Simulation summary

Q: What does HSE06 give for tetragonal V2O5 (P4mm, tetragonal)?
A: The volume is 14 Å³/atom.
In experiments on V2O5 (Pmmn), the volume is 12.65 Å³/atom (diffraction).